Computed values

D023 ZrAl3
functional: the RPA on formation and cohesion (on PBEsol's orbitals)
remark: from hcp Zr
ACFDT-RPA formation energy: -0.52 eV/atom
measured: formation enthalpy = -206.4 kJ/mol (D023 tetragonal (tI16), 298 K, solution calorimetry in liquid Al)

Zn2SnS4 (space group No. 121)
functional: the RPA on formation and cohesion (on PBEsol's orbitals)
remark: from white Sn
ACFDT-RPA formation energy: -0.75 eV/atom

ScNiAs (space group No. 62)
functional: the RPA on formation and cohesion (on PBEsol's orbitals)
remark: from grey As
ACFDT-RPA formation energy: -1.07 eV/atom

AlSb (space group No. 216)
functional: the RPA on formation and cohesion (on PBE's orbitals)
ACFDT-RPA formation energy: -0.29 eV/atom
E_coh (RPA): 3.30 eV/atom
measured: formation enthalpy = -50.2 kJ/mol (zincblende, 300 K), cohesive energy = 165 kcal/mol (zincblende)

NaN3 (space group No. 12)
functional: the RPA on formation and cohesion (on PBE's orbitals)
ACFDT-RPA formation energy: 0.04 eV/atom
E_coh (RPA): 3.83 eV/atom
measured: NaN3 (R-3m): formation enthalpy = 21.3 kJ/mol (at 298 K)

LiCaYF6 (space group No. 15)
functional: the RPA on formation and cohesion (on PBEsol's orbitals)
ACFDT-RPA formation energy: -3.96 eV/atom
E_coh (RPA): 5.14 eV/atom

NaSbF6 (space group No. 148)
functional: the RPA on formation and cohesion (on PBEsol's orbitals)
ACFDT-RPA formation energy: -2.56 eV/atom
E_coh (RPA): 3.47 eV/atom
measured: NaSbF6 (Fm-3m): formation enthalpy = -2060 kJ/mol (298 K)

CuS2 (space group No. 12)
functional: the RPA on formation and cohesion (on PBEsol's orbitals)
ACFDT-RPA formation energy: -0.13 eV/atom
E_coh (RPA): 3.00 eV/atom

rock-salt ScSb
functional: the RPA on formation and cohesion (on PBEsol's orbitals)
ACFDT-RPA formation energy: -1.05 eV/atom
E_coh (RPA): 4.22 eV/atom
measured: formation enthalpy = -1.161 eV/atom (298 K, direct synthesis calorimetry), cohesive energy = 774 kJ/mol (heats of formation)

Li2CaPb (space group Fm-3m)
functional: the RPA on formation and cohesion (on PBEsol's orbitals)
ACFDT-RPA formation energy: -0.46 eV/atom
E_coh (RPA): 2.27 eV/atom

MgAgAs-type ScAuSn
functional: the RPA on formation and cohesion (on PBEsol's orbitals)
remark: from white Sn
ACFDT-RPA formation energy: -0.83 eV/atom

rock-salt LaAs (space group No. 225)
functional: the RPA on formation and cohesion (on PBEsol's orbitals)
remark: from grey As
ACFDT-RPA formation energy: -1.66 eV/atom
measured: formation enthalpy = -73 kcal/mol (NaCl structure)

TiRuP (space group No. 189)
functional: the RPA on formation and cohesion (on PBEsol's orbitals)
remark: from hcp Ti
ACFDT-RPA formation energy: -1.03 eV/atom

NbTcSi (space group No. 189)
functional: the RPA on formation and cohesion (on PBEsol's orbitals)
ACFDT-RPA formation energy: -0.64 eV/atom

YTl (space group No. 63)
functional: the RPA on formation and cohesion (on PBEsol's orbitals)
ACFDT-RPA formation energy: -0.44 eV/atom
E_coh (RPA): 3.52 eV/atom

zinc-blende BeSe (space group No. 216)
functional: the RPA on formation and cohesion (on PBEsol's orbitals)
ACFDT-RPA formation energy: -1.02 eV/atom
E_coh (RPA): 3.76 eV/atom
measured: cohesive energy = 725 kJ/mol (heats of formation)

CsSH (space group No. 87)
functional: the RPA on formation and cohesion (on PBEsol's orbitals)
ACFDT-RPA formation energy: -0.95 eV/atom
E_coh (RPA): 2.85 eV/atom
measured: CsSH (Pm-3m): formation enthalpy = -263.2 kJ/mol

LiYSiO4 (space group No. 9)
functional: the RPA on formation and cohesion (on PBEsol's orbitals)
ACFDT-RPA formation energy: -3.23 eV/atom
E_coh (RPA): 6.01 eV/atom

NaLi5B2N4 (space group No. 65)
functional: the RPA on formation and cohesion (on PBEsol's orbitals)
ACFDT-RPA formation energy: -0.84 eV/atom
E_coh (RPA): 4.06 eV/atom

Pd3Zn4 (space group No. 166)
functional: the RPA on formation and cohesion (on PBEsol's orbitals)
ACFDT-RPA formation energy: -0.51 eV/atom
E_coh (RPA): 2.64 eV/atom

Na2PtAs (space group No. 63)
functional: the RPA on formation and cohesion (on PBEsol's orbitals)
ACFDT-RPA formation energy: -0.49 eV/atom

LaPdAs (space group No. 194)
functional: the RPA on formation and cohesion (on PBEsol's orbitals)
ACFDT-RPA formation energy: -1.31 eV/atom

Zr2NH (space group No. 156)
functional: the RPA on formation and cohesion (on PBE's orbitals)
ACFDT-RPA formation energy: -1.21 eV/atom
E_coh (RPA): 5.94 eV/atom

YMgCu4 (space group F-43m)
functional: the RPA on formation and cohesion (on PBEsol's orbitals)
ACFDT-RPA formation energy: -0.25 eV/atom
E_coh (RPA): 3.30 eV/atom

NbP2 (space group No. 12)
functional: the RPA on formation and cohesion (on PBEsol's orbitals)
ACFDT-RPA formation energy: -0.77 eV/atom

CsSn2Br5 (space group I4/mcm)
functional: the RPA on formation and cohesion (on PBEsol's orbitals)
remark: from white Sn
ACFDT-RPA formation energy: -1.21 eV/atom

CaBe2As2 (space group No. 164)
functional: the RPA on formation and cohesion (on PBEsol's orbitals)
ACFDT-RPA formation energy: -0.73 eV/atom
E_coh (RPA): 3.44 eV/atom

Pt2SnSi (space group P21/c)
functional: the RPA on formation and cohesion (on PBEsol's orbitals)
remark: from white Sn
ACFDT-RPA formation energy: -0.61 eV/atom

rock-salt LaN (space group No. 225)
functional: the RPA on formation and cohesion (on PBE's orbitals)
ACFDT-RPA formation energy: -1.35 eV/atom
measured: formation enthalpy = -1.552 eV/atom (298 K)

ZrPtH (space group No. 129)
functional: the RPA on formation and cohesion (on PBE's orbitals)
ACFDT-RPA formation energy: -0.85 eV/atom

CsVN2 (space group Fd-3m)
functional: the RPA on formation and cohesion (on r2SCAN's orbitals)
ACFDT-RPA formation energy: -0.73 eV/atom

YScPt2 (space group P4/mmm)
functional: the RPA on formation and cohesion (on PBEsol's orbitals)
ACFDT-RPA formation energy: -1.23 eV/atom